SCAN run on tin platinum selenide SnPtSe4, atomically thin sheet, on the lattice of SnPtS4 finished: ionization energy = 5.42 eV
rev-vdW-DF2 run on Ge2S3Se in #156 finished: formation energy = -0.27 eV per atom
r2SCAN run on Zr2NCl in #187 finished: theoretical band gap = 0.00 eV
PBEsol run on Co in #225 finished: largest spin moment on one atom = 1.612 μB, transverse speed of sound in a polycrystal = 3.473 km/s, elastic Debye temperature = 529.0 K; vs lab value: Debye temperature = 410 K (cubic); Co (P63/mmc): transverse speed of sound = 3000 m/s; Co (cubic close-packed (fcc), nanocrystalline, Fm-3m): ordered moment = 1.8 μB (film, 21.6 nm, for Co, 300 K, SQUID magnetometry)
SevenNet-l3i5 (machine-learned potential) run on tetragonal TiBaO3, -0.8% uniaxial strain along [001] finished: volume = 13.4 Å³ per atom; vs lab value: unstrained TiBaO3 (P4mm): volume = 12.81 Å³/atom (298 K, diffraction)
PBE run on titanium tungsten aluminum carbide TiWAlC in #186 finished: density of states within about 0.4 eV of the Fermi level = 0.398 states/eV per atom
PBE run on MgLa2O4 in I4/mmm, +0.8% biaxial strain in the (001) plane finished: energy relative to the unstrained cell = 1.276 meV/atom, mean in-plane stress, positive in tension = 1.784 GPa
PBEsol run on sodium bismuth sulfide NaBiS2 in #166, +1.6% biaxial strain in the (0001) plane finished: hole mass (harmonic mean over directions) = 0.781 m_e, energy relative to the unstrained cell = 3.337 meV/atom, mean in-plane stress, positive in tension = 1.478 GPa
PBE run on CoVP2S6 in #5 (remark: doubtful: it includes the strain energy of another functional's geometry) finished: formation energy = -0.40 eV per atom
PBE+U run on Mn2Sr3SbO8 in #25 finished: formation energy = -2.48 eV per atom
HSE06@PBE run on HfF2I2 in #65, +1.6% uniaxial strain along [100], other dimensions held finished: theoretical band gap = 2.82 eV
r2SCAN run on ruthenium nickel germanide RuNiGe4 in #166, +1% biaxial strain in the (11-20) plane finished: theoretical band gap = 0.00 eV
PET-MAD-S 1.6+D3(BJ) (machine-learned potential) run on vanadium oxide V2O5 in #2, +1% biaxial strain in the (100) plane finished: volume = 12.9 Å³ per atom; vs lab value: unstrained V2O5 (Pmmn): volume = 12.80 Å³/atom (292 K, diffraction)
revPBE run on cubic CoMnLa2O6 finished: magnetic moment = 0.59 μB per atom; vs lab value: CoMnLa2O6 (P21/c): saturation moment per atom = 0.568 μB (powder, 5 K, vibrating-sample magnetometry at 5 T)
LDA run on GaLiCs2H4F2 in #12, -2% uniaxial strain along [001] finished: theoretical smallest direct gap = 2.317 eV
GW (G₀W₀@PBE) run on tetragonal PbTiO3 in P4mm, -1.2% biaxial strain in the (001) plane finished: theoretical smallest direct gap = 4.147 eV